Calculated properties

ordered Sc$_{0.5}$In$_{0.25}$Al$_{0.25}$N [#47]
functional: AM05
E$_{form}$: -1.1 eV/atom

anatase-type ZrO$_2$, (001) surface, 13.5-Å-thick slab
functional: PW91
remark: doubtful: it includes the strain energy of another functional's geometry
surface energy σ: 1.1 J/m2
expt.: ZrO2 (monoclinic, P21/c): mean surface energy 2.9 J/m² (surface enthalpy, hydrated surface, averaged over facets, calorimetry on nanoparticles)

Al$_2$Cu, (100)-cut slab, about 9 Å thick, with cobalt in place of the outermost aluminum
functional: r2SCAN
remark: doubtful
spin polarization around the Fermi energy: -36.84 %

SnSi$_5$ [#8]
functional: PET-OMAD-S (machine-learned potential)
volume per atom: 22 Å³ per atom

InAlCTe [#160]
functional: revTPSS
remark: doubtful: it includes the strain energy of another functional's geometry
E$_{form}$: 0.2 eV/atom

NaScZn$_4$N$_4$ [#10]
functional: PBEsol
unit-cell edge length a: 5.774 Å
lattice constant b: 3.343 Å
c-axis length: 5.821 Å

ZrSnSe4 [P2/m], sheet, 2 layers
functional: r2SCAN
E$_{vac}$ − E$_F$: 6.1 eV

β-Mg$_2$Si, (110) surface, 4.5-Å-thick slab
functional: r2SCAN+D3(BJ)
theoretical bandgap energy: 0.8 eV
expt.: bulk Mg2Si (Fm-3m): band gap 0.77 eV (extrapolated to 0 K)

ordered In$_{0.5}$Ga$_{0.5}$Se [#8], two-dimensional (2D) nanosheet, 2-layer
functional: PBE+D3(BJ)
remark: doubtful
ionization potential: 5.6 eV

ordered Hf$_{0.6}$Zr$_{0.4}$N [#166], neutral oxygen interstitial, 40-site supercell
functional: PBEsol
average DOS within approximately ±0.4 eV of the Fermi level: 0.282 states/eV per atom

ordered Sn$_{0.5}$Ge$_{0.5}$ [#53], (100) surface, H-capped slab of thickness 8.6 Å
functional: PET-MAD-S 1.6 (machine-learned potential)
surface formation energy with respect to the bulk and H$_2$ molecules: 0.439 J/m2

ordered Hf$_{0.5}$Ti$_{0.5}$O$_2$ [#12]
functional: PBEsol
theoretical smallest direct gap: 3.432 eV

Hg$_2$SO$_4$ [#13], neutral sulfur-site vacancy, 28 atoms per supercell, pure elements as reference
functional: LDA
remark: doubtful: it includes the strain energy of another functional's geometry
formation energy E$_f$: 8.6 eV

TaVO5 [P21/m], (010) surface, 3.7 Å film
functional: HSE06
theoretical bandgap energy: 3.3 eV

AgP$_2$ [#14]
functional: PBEsol
volume per atom: 18 Å³ per atom
expt.: volume 18.76 Å³/atom (diffraction)

Y3SiN4Br [P-43m], Hf substituting for Y, 1 in 12
functional: PBE
max. atomic spin moment m$_s$: 0.160 μ_B

Hf$_3$Sb [#194], (0001) surface, 10.3-Å-thick slab
functional: PBEsol
remark: doubtful: it includes the strain energy of another functional's geometry
surface energy σ: 1.3 J/m2

B2 KCl
functional: PBE+D4
volume per atom: 27 Å³ per atom
expt.: KCl (Fm-3m): volume 31.15 Å³/atom (diffraction)

zinc-blende CdSe [F-43m], (110) surface, 6.5 Å film
functional: PBEsol
theoretical smallest direct gap: 1.442 eV
expt.: bulk CdSe (sphalerite, F-43m): band gap 1.7 eV (300 K, direct)

W$_3$SiGe$_5$ [#42]
functional: PBE
E$_{form}$: 0.0 eV/atom

rock-salt PbSe [Fm-3m]
functional: r2SCAN
theoretical largest gap near E$_F$: 0.666 eV
theoretical energy gap between occupied and unoccupied states: 0.666 eV
expt.: band gap 0.27 eV (approximate)

HfZrO4 [P21], Y substituting for Zr, 1 in 4
functional: PBEsol
theoretical largest gap near E$_F$: 3.866 eV
theoretical energy gap between occupied and unoccupied states: 0.000 eV

Cd$_3$S$_2$Se [#164], arsenic at the sulfur position, substitution level 1/8
functional: r2SCAN
remark: doubtful: the average over energy may be far from the value at the Fermi level itself, and can even change the other way
average DOS within approximately ±0.4 eV of the Fermi level: 0.250 states/eV per atom

HfZr$_2$N$_3$ [#139], (110) surface, 4.5-Å-thick slab
functional: PBEsol
surface energy σ: 1.7 J/m2